First-principles data

Formula; Symmetry; System; Method; Remark; Result; lab value
Co3 Fe2 Ni1; P3m1; -; DFT-PBE; -; volume 11 Å^3/atom; -
Cd1 S1 Se1 Zn1; Pmm2; +2% (010) biaxial strain; DFT-PBE; doubtful; static dielectric constant ε_0 11; -
Hf1 Te6 Ti1 Zr1; R3; -; HSEsol; -; theoretical energy gap 0.0 eV; -
AlB2-type yttrium diboride; -; -3% uniaxial strain parallel to [11-20]; DFT-PBEsol; -; "DOS near E_F (about ±0.2 eV) 0.354 states/eV per atom; average Fermi velocity 5.855 10⁵ m/s; strain energy E_s 12.95 meV/atom; σ_uniaxial (tensile > 0) -11.63 GPa"; -
GeSi3; P-4m2; -; GFN1-xTB (tight binding); -; "Voigt–Reuss–Hill shear modulus 42.76 GPa; aggregate Young's modulus Y (VRH) 109.1 GPa; elastic constant C11 144.2 GPa; elastic constant C12 38.38 GPa; elastic constant C13 60.13 GPa; elastic constant C33 123.2 GPa"; -
Ge1 Si2 Ti2 Zr1; Cmmm; +0.75% uniaxial strain parallel to [100]; DFT-PBE; -; "longest Si bond length in the first coordination shell 3.043 angstrom; strain averaged over the two transverse directions -0.268 %"; -
Cd2HgSe3; P3m1; -; Stillinger-Weber (force field); -; "elastic constant C44 24.11 GPa; isotropic Poisson ratio (VRH) 0.284; isotropic aggregate V_P 3.664 km/s; v_t (polycrystal) 2.011 km/s; Θ_D (elastic) 220.2 K"; -
GeSi7; Pm; +2.4% uniaxial strain along [001]; DFT-r2SCAN; -; volume 21 Å^3/atom; -
anatase-type stannic oxide; I4_1/amd; +3% uniaxial strain parallel to [001]; DFT (LDA); without LO-TO splitting; maximum zone-center phonon frequency (no LO-TO splitting) 757 cm-1; unstrained SnO2 (rutile, P42/mnm): highest zone-centre phonon 782 cm⁻¹ (single crystal, B2g, Raman active)
TaNbN2; P-6; +2% uniaxial strain along [0001]; DFT-r2SCAN; -; DOS near E_F (about ±0.4 eV) 0.114 states/eV per atom; -
Cd1 In2 Se2 Te2; C2; -; SevenNet-l3i5 (machine-learned potential); -; K_0 22 GPa; -
epsilon-hafnium(II) hydride; I4/mmm; -; DFT-PBE; -; volume 9 Å^3/atom; volume 8.79 Å³/atom (diffraction)
Au1 In1 O2; P6_3/mmc; -; DFT-PBEsol; -; "unit cell dimension a 3.313 angstrom; unit cell dimension c 12.34 angstrom; density 9.732 g cm⁻³; average nearest-neighbor distance ⟨d_NN⟩ 2.072 angstrom"; -
B2 Mg1 O6 Ti1; R-3; -; MACE-MPA-0 (machine-learned potential); -; K_0 148 GPa; -
C1 Si1 Ta1 Zr1; R3m; -; PW91; -; "DOS near E_F (about ±0.2 eV) 0.640 states/eV per atom; average Fermi velocity 4.013 10⁵ m/s"; -
In1 N3 Sc1 Y1; C2/m; at a pressure of 16 GPa; GLLB-SC; -; hole effective mass m_h* harmonically averaged over directions 0.619 m₀; -
I4 Li1 Na3; P-43m; -; PET-OMAD-S (machine-learned potential); -; E_form -1.3 eV atom⁻¹; -
alpha-germanium monotelluride; -; +2.25% (0001) biaxial strain; DFT (LDA); -; volume 26 Å^3/atom; unstrained GeTe (Fm-3m): volume 27.16 Å³/atom (diffraction)
Co4 Fe5 Pd1; P4/m; -2.4% uniaxial strain parallel to [110]; PET-OMat-S (machine-learned potential); -; volume 12 Å^3/atom; -
Mo2 S3 Te1; P-3m1; P3m1 ordering, 5% unlike pairs; DFT (LDA); doubtful: it includes the strain energy of another functional's geometry; energy relative to the P3m1 ordering with 14% unlike pairs 6.003 meV/atom; -
HfO2; P42/nmc; +2% biaxial strain in the (001) plane; DFT-PBEsol; without LO-TO splitting; maximum zone-center phonon frequency (no LO-TO splitting) 651 cm-1; unstrained HfO2 (monoclinic, P21/c): highest zone-centre phonon 774 cm⁻¹ (highest Raman-active mode, Raman spectroscopy)
Al1 B1 N2; P-6m2; -; rVV10; -; volume 13 Å^3/atom; -
Hf3 O8 Ti1; I-42m; -; DFT-PBE; doubtful: it includes the strain energy of another functional's geometry; E_form -3.3 eV atom⁻¹; -
iron thiophosphate; C2/m; -; HSEsol; not the ground state; net magnetic moment μ 0.0 Bohr magnetons per atom; -
Se5 Ta1 Te3 W3; Pm; -1.5% uniaxial strain parallel to [100]; PBE+D3(BJ); doubtful; DOS near E_F (about ±0.4 eV) 0.302 states/eV per atom; -
Cr2 Mn1 Ni2 Pt3; Cmmm; -; DFT-PBEsol; "not the ground state; doubtful"; net magnetic moment μ 1.1 Bohr magnetons per atom; -
Al4 P1 Sb3; P-43m; -; PET-OMAD-S (machine-learned potential); without LO-TO splitting; maximum zone-center phonon frequency (no LO-TO splitting) 362 cm-1; -
F2 Fe1 O2 Sb1; C2/c; -; HSE03; -; "theoretical minimum direct band gap 2.056 eV; largest single-site spin moment (m_max) 4.275 Bohr magnetons"; -
elemental silicon-XII; -; -; DFT (LDA); -; K_0 89 GPa; bulk modulus 108 GPa (Si-XII (r8), pressure derivative fixed at 5, compression)
Ge1 N8 Si5; Pm; +1% uniaxial strain parallel to [010]; DFT-PBE; -; "unit cell dimension a 7.703 angstrom; cell parameter along the b axis 2.984 angstrom; unit cell dimension c 7.727 angstrom; density 3.501 g cm⁻³; average nearest-neighbor distance ⟨d_NN⟩ 1.751 angstrom; shortest Ge–neighbor distance in the first coordination shell 1.818 angstrom"; -
Al1 C1 Na3 Se1; Ima2; -; DFT (LDA); -; conduction-band effective mass 0.17 m₀; -
Ge1 Hf1 O4; F-43m; -; DFT-PBE; -; "Voigt–Reuss–Hill shear modulus 17.80 GPa; aggregate Young's modulus Y (VRH) 50.32 GPa; elastic constant C11 112.0 GPa; elastic constant C12 88.95 GPa; elastic constant C44 23.82 GPa; isotropic Poisson ratio (VRH) 0.413"; -